Crystal, Symmetry, Case, experiment, Method, Remark, Result
trigonal ordered In0.25Al0.75P0.25As0.75, P3m1, "neutral vacancy on the As sublattice (V_As) (site 2 of 3), periodic cell with 32 atoms", -, DFT-LDA, -, calculated ε(lowest unoccupied) − ε(highest occupied) 0.000 eV
rhombohedral La2PoH4, R-3m, "neutral vacancy on the H sublattice (V_H) (6-fold site), periodic cell with 49 atoms", -, DFT (r2SCAN), -, average displacement of first-nearest-neighbor atoms away from the defect site -0.005 Å; maximum displacement of a host atom from its unrelaxed position 0.056 Å
tetragonal Hf4AlP, I422, "(100)-oriented surface, 16.3 Å slab", -, r2SCAN+SOC, -, electron work function 3.17 eV
Ti2NbCo3, Imma, "neutral Co-on-Ti antisite (12-fold site), 24-atom cell", -, MVS, -, density of states N(E) averaged over approximately E_F ± 0.4 eV 0.849 states/eV per atom; spin polarisation of the electronic states near the Fermi level -6.28 %; total spin moment per cell 9.418 μB; largest atomic spin magnetic moment 1.745 μB
orthorhombic Ti3Mo2Si3, Amm2, "neutral vacancy on the Ti sublattice (V_Ti) (8-fold site), periodic cell with 32 atoms", -, HISS, -, density of states N(E) averaged over approximately E_F ± 0.4 eV 0.464 states/eV per atom
orthorhombic ordered In0.6Al0.4N, Imm2, "neutral In self-interstitial (In_i), periodic cell with 30 atoms", "In0.6Al0.4N (alloy, P63mc): optical gap 2.3 eV (film, 298 K, apparent gap, high residual carrier concentration, optical transmittance)", DFT (PBEsol), -, calculated largest energy gap near the Fermi level 0.399 eV; calculated ε(lowest unoccupied) − ε(highest occupied) 0.000 eV
rutile TiO2, P42/mnm, "Cr substituting for Ti, 1 in 8", -, PBEsol+SOC, -, total spin moment per cell 1.999 μB; largest atomic spin magnetic moment 1.890 μB; magnitude of the largest atomic orbital magnetic moment 0.075 μB
rhombohedral Sr4HgPb2, R-3m, -, -, DFT (PBEsol), -, average volume per atom 36.4 Å³ per atom
tetragonal VPt9Pd2, P4/mmm, "substitutional Fe on the vanadium site (Fe_V), 1/4 substitution", -, DFT (PBEsol), -, substitution energy E_sub 1.20 eV
rhombohedral Ba2CaAu, R3m, "substitutional Rb on the Ba site (Rb_Ba) (12-fold site), 7.14% Rb-doped", -, r2SCAN+SOC, -, density of states N(E) averaged over approximately E_F ± 0.4 eV 1.028 states/eV per atom
tetragonal Sc3Pd2, P4/mbm, "(100)-oriented surface, 10.9 Å slab", -, MS1, -, electron work function 3.59 eV
orthorhombic Nb4Ni, Fmmm, "(010)-oriented surface, 6.4 Å slab", -, DFT (r2SCAN), -, density of states N(E) averaged over approximately E_F ± 0.2 eV 1.143 states/eV per atom
tetragonal LaZn3Al, I4mm, -, -, SevenNet-l3i5 (machine-learned potential), -, enthalpy of formation -0.40 eV/atom
PdAu6, P4/mmm, "Cd substituting for Au (10-fold site), 1 in 24", -, DFT (r2SCAN), -, density of states N(E) averaged over approximately E_F ± 0.4 eV 0.275 states/eV per atom
tetragonal disilicon carbide, I-4m2, -, -, DFT (PBEsol), -, density of states N(E) averaged over approximately E_F ± 0.4 eV 0.197 states/eV per atom
tetragonal ordered MgS0.75Te0.25, P-4m2, -, -, r2SCAN50, -, calculated energy band gap 4.71 eV
rhombohedral YTi2Fe9, R-3m, "neutral vacancy on the Fe sublattice (V_Fe) (10-fold site), 36-atom cell, μ_i = μ_i(pure element)", -, PET-OMat-S (machine-learned potential), doubtful: a label or description may not fit the structure that was computed, formation energy E_f 2.18 eV
rhombohedral La2CoAlO6, R-3, "substitutional Zn on the Co site (Zn_Co), 1/4 substitution", -, r2SCAN+rVV10, -, total spin moment per cell 13 μB; largest atomic spin magnetic moment 3.126 μB
BaGa2Si2, Cmcm, "(110) surface, 11.9 Å film", -, DFT (PBEsol), -, electron work function 3.09 eV
tetragonal Ta8Ru, I4/mmm, "(110)-oriented surface, 6.9 Å slab", -, r2SCAN+SOC, -, calculated energy band gap 0.00 eV
ZnSiO3, Amm2, -, ZnSiO3 (amorphous): density 3.86 g/cm³ (glass), hybrid DFT (HSE06), -, unit-cell parameter a 2.885 Å; lattice parameter b 5.433 Å; unit-cell parameter c 8.367 Å; crystallographic density D_x 3.582 g/cm^3; average nearest-neighbor distance 1.698 Å; mean Si–neighbor distance (4 nearest neighbors) 1.649 Å
tetragonal NbRu3Co2Al4, P4mm, "(110)-oriented surface, 6.4 Å slab", -, HISS, -, calculated energy band gap 0.00 eV
tetragonal Mg2Ac4Ni2O11N, P4/mmm, intermediate pair configuration, -, CAM-B3LYP, doubtful: it includes the strain energy of another functional's geometry, pairwise interaction energy ΔE_int (positive = repulsive) -0.489 eV
rhombohedral RbK4CuSb2, R-3m, -, -, DFT (PBEsol), -, electron band mass 0.19 mₑ
RbSbTe2, R3m, -, -, WC, -, electron band mass 0.14 mₑ
tetragonal MnIr4, I4/m, "(001)-oriented surface, 3.8 Å slab", -, BLYP, not the ground state, electron work function 4.51 eV
orthorhombic SrAg2GeS4, I222, "(001)-oriented surface, 3.8 Å slab", bulk SrAg2GeS4 (tetragonal): band gap 1.73 eV, r2SCAN+SOC, -, calculated energy band gap 2.30 eV
trigonal ordered Hg0.5Zn0.5S0.75Te0.25, P3m1, "(11-20)-oriented surface, 6.1 Å slab", -, DFT-LDA, -, ionization potential 5.64 eV
rhombohedral ordered Mg0.25Hg0.75S0.75Se0.25, R3m, "(11-20)-oriented surface, 4.2 Å slab", -, DFT (r2SCAN), -, ionization potential 5.92 eV
Sc2Ni12P7, P-6, -, -, DFT (PBEsol), -, density of states N(E) averaged over approximately E_F ± 0.4 eV 0.527 states/eV per atom
trigonal HfTa5C6, P-3m1, "neutral vacancy on the C sublattice (V_C) (site 2 of 3), 48-atom cell, μ_i = μ_i(pure element)", -, PET-OMAD-S (machine-learned potential), -, formation energy E_f 0.49 eV
tetragonal PrMn2Ge2, I4/mmm, -, "ordered moment 2.8 μB (for Mn, 2 K, neutron diffraction)", BLYP+U, -, density of states N(E) averaged over approximately E_F ± 0.2 eV 1.796 states/eV per atom; spin polarisation of the electronic states near the Fermi level 49.61 %; largest atomic spin magnetic moment 2.206 μB